Simulation summary

CsCl-type TlBr in Pm-3m by r2SCAN → V/N 31.9 A^3/atom; vs measured: volume = 31.52 Å³/atom (diffraction)
NbNCl in Pmn2₁ by r2SCAN → density 3.880 g/cm³, mean nearest-neighbour distance 2.074 Å, a 3.119 Å, length of lattice vector b 7.658 Å, lattice parameter c 5.102 Å, average distance from the Cl site to its 2 nearest neighbors 2.501 Å
Ca3O2Se in P-3m1 by SevenNet-0 (machine-learned potential) → V/N 17.9 A^3/atom
ordered Ta₀.₁₂₅Nb₀.₈₇₅N in Fmm2, ε_[001] = -1%, uniaxial by PBEsol → V/N 10.6 A^3/atom